At the DFT (PBEsol) level, ZrPtZnIn (F-43m, #216) shows an average volume per atom of 18 Å3/atom. At the hybrid DFT (HSE06) level, LiGaSe₂ (lithium gallium selenide) (P-4m2, #115) shows an average volume per atom of 23 Å3/atom. Experiment gives LiGaSe2 (Pna21) a volume of 22.98 Å³/atom (diffraction). According to DFT (r2SCAN), HfTi₃Pt₆Ni₆ (Fmm2, #42) has an average volume per atom of 14 Å3/atom. At the MS2 level, InNbO₄ (indium niobate) (P2/c, #13) shows an average volume per atom of 12 Å3/atom. In experiments on it, the volume is 11.96 Å³/atom (diffraction). According to DFT (PBEsol), Nb2Au (P4/nmm) has an average volume per atom of 17 Å3/atom. At the DFT (PBEsol) level, Sb₄In₂Se₃S₅Cl₂ (P1, #1) (remark: doubtful) shows an average volume per atom of 23 Å3/atom. According to PET-OMAD-S (machine-learned potential), Sc₆As₂Se₃S (C2, #5) has an average volume per atom of 19 Å3/atom. According to rev-vdW-DF2, H₂InCl₅ (P1, #1) has an average volume per atom of 24 Å3/atom.